First-principles data

crystal  symmetry  case  experiment  method  remark  result
Ca3LuNP2  Immm  -  -  r2SCAN  -  formation energy -1.45 eV per atom
In4AlN4Sb  R3m  -1% biaxial strain in the (0001) plane  -  r2SCAN  -  strain normal to the (0001) plane 0.781 %
SiO2  P6222  -  -  MACE-MPA-0+D3(BJ) (machine-learned potential)  -  energy relative to the I41/amd structure -46.13 meV/atom
C2 Se1 Sn1 Zr4  P6̄m2  -2.25% biaxial strain parallel to (0001)  -  LDA  -  density of states within about 0.2 eV of the Fermi level 0.323 states/eV per atom
C₁₄H₁₄Cl₂N₂O₄Pt  C2/c  pressurized to 3 GPa  C14H14Cl2N2O4Pt (C2/c) at ambient pressure: volume 10.99 Å³/atom (150 K, diffraction)  rVV10  -  volume 9.4 Å³ per atom
RbMgAgTe2  I-4m2  -  -  HSE06  -  formation energy -0.91 eV per atom
Fe2IrRh3Pt3  Cm  +1.5% biaxial strain in the (010) plane, other dimensions held  -  SevenNet-l3i5 (machine-learned potential)  not the ground state  energy relative to the unstrained cell 8.861 meV/atom; mean in-plane stress, positive in tension 6.381 GPa
Br1 Ca4 I1 P2  R3̄m  -  -  HSE06  -  calculated band gap 2.41 eV
Al1 Mo3  Fm3̄m  -  -  HSE06  -  formation energy 0.01 eV per atom
HfSn2Se6  R-3  +2% biaxial strain in the (0001) plane  -  r2SCAN+D3(BJ)  -  volume 26.9 Å³ per atom
RuCo3Cu  R3m  -  -  PBEsol  -  net magnetic moment 0.92 μB per atom
Cl3 W1  Pm3̄m  -  -  r2SCAN  -  density 4.474 g/cm³; mean distance to the nearest neighbour 2.379 Å; lattice constant a 4.758 Å; mean distance from the W site to its 6 nearest neighbours 2.379 Å
Mg4 Pd1 Zn2  R3̄m  keeping the Mg₄PdAu₂ lattice  -  r2SCAN  -  mean distance to the nearest neighbour 2.738 Å; mean distance from the Zn site to its 11 nearest neighbours 2.872 Å
Gd3Ga5O12  Ia-3d  -  -  mTASK  -  net magnetic moment 1.05 μB per atom
H4MnAs3NS6  R3  +1.5% biaxial strain in the (0001) plane  -  r2SCAN0  -  net magnetic moment 0.33 μB per atom
As1 Cl2 P1 Te2  Cm  -  -  r2SCAN+D3(BJ)  -  formation energy -0.30 eV per atom
Cd6 S1 Se2 Te3  Pmm2  -  -  HSE06  -  calculated smallest direct gap 1.419 eV
Ca2 Rh1  Pnma  -  -  PET-OMat-S (machine-learned potential)  -  volume 25.6 Å³ per atom
As1 Ca2 I1  P3m1  strained +2.25% in shear between [0001] and [11̄00]  -  PBEsol  doubtful  mean electron effective mass 0.73 electron masses
CdSr2MoO5  Immm  -  -  r2SCAN  -  mean electron effective mass 1.23 electron masses
Cd1 Cu2 Ge1 S3 Te1  Cm  -  -  GW (G0W0@HSE06)  -  calculated smallest direct gap 1.216 eV
SnGe2SSe5  Cm  +2.4% biaxial strain in the (001) plane, other dimensions held  -  PET-OMat-S+D3(BJ) (machine-learned potential)  -  energy relative to the unstrained cell 11.64 meV/atom; mean in-plane stress, positive in tension 3.195 GPa
MnCoGe  I4mm  -  -  PBEsol  -  bulk modulus 163 GPa
Ba1 P10 Si7  P1  -  -  PBE0  -  calculated band gap 2.02 eV